DFT-r2SCAN predicts that PaRuSb (Pnma, No. 62) has an average volume per atom of 23.6 Å^3/atom.
DFT-r2SCAN gives ordered Hf₀.₅Zr₀.₅B₂ (Cmmm, No. 65) an average volume per atom of 10.7 Å^3/atom.
DFT-r2SCAN predicts that Li₂AlF₅ (P1̄, No. 2) has an average volume per atom of 9.3 Å^3/atom.
DFT-r2SCAN gives U₃Au₄Ga₄ (C2/m, No. 12) an average volume per atom of 20.9 Å^3/atom.
DFT-r2SCAN gives orthorhombic dimolybdenum carbide an average volume per atom of 12.4 Å^3/atom.
r²SCAN+U predicts that LiFeCr₂O₈ (P4̄, No. 81) has an average volume per atom of 19.9 Å^3/atom.
r²SCAN+U gives FeNbI₆ (P3̄1m, No. 162) an average volume per atom of 39.5 Å^3/atom.
DFT-r2SCAN predicts that PbZrS₃ (Pnma, No. 62) has an average volume per atom of 24.6 Å^3/atom. Measurements on it find a volume of 23.63 Å³/atom (diffraction).
DFT-r2SCAN predicts that NiMnTc₂O₆ (R3, No. 146) has an average volume per atom of 10.8 Å^3/atom.
DFT-r2SCAN gives Cs₂BeS₂ (Ibam, No. 72) an average volume per atom of 29.7 Å^3/atom.
r²SCAN+U gives K₂MnCl₅ (I4mm, No. 107) an average volume per atom of 29.0 Å^3/atom.
DFT-PBE predicts that Y₃In (Pm3̄m, No. 221) (spin-unpolarized) has an average volume per atom of 28.8 Å^3/atom.
r²SCAN+U gives LiNi₂MnO₄ (I4/mcm, No. 140) an average volume per atom of 8.9 Å^3/atom.
optB86b-vdW predicts that 4H-SnSe2 (P63mc) has an average volume per atom of 26.2 Å^3/atom. In the lab, SnSe2 (P-3m1) shows a volume of 25.73 Å³/atom (diffraction).
DFT-r2SCAN gives U₂Sc (P6/mmm, No. 191) an average volume per atom of 20.9 Å^3/atom.
DFT-r2SCAN predicts that MgZn2-type YbOs₂ has an average volume per atom of 17.4 Å^3/atom.
DFT-HSE06 predicts that Ba₃WO₆ (tribarium tungstate) (I4/m, No. 87) has an average volume per atom of 16.8 Å^3/atom.
DFT-r2SCAN predicts that BaMg₂TeO₆ (P3̄1c, No. 163) has an average volume per atom of 14.9 Å^3/atom.
r²SCAN+rVV10 predicts that TlSbS2 (R-3m) has an average volume per atom of 25.5 Å^3/atom. In experiments on TlSbS2 (P-1), the volume is 26.66 Å³/atom (diffraction).
DFT-r2SCAN gives Li₃Ga₂H₈(BH₄) (P2/c, No. 13) an average volume per atom of 10.6 Å^3/atom.
DFT-r2SCAN gives LuAuO₂ (R3̄m, No. 166) an average volume per atom of 15.6 Å^3/atom.
r²SCAN+rVV10 predicts that NaIn(TeO₃)₂ (Pbca, No. 61) has an average volume per atom of 14.8 Å^3/atom. Measurements on it find a volume of 14.96 Å³/atom (298 K, diffraction).
DFT-r2SCAN gives Ag5Fe3Ga2S10 (Pm) an average volume per atom of 21.1 Å^3/atom.
DFT-r2SCAN predicts that YU4N5 (P4/nmm) (no spin) has an average volume per atom of 14.2 Å^3/atom.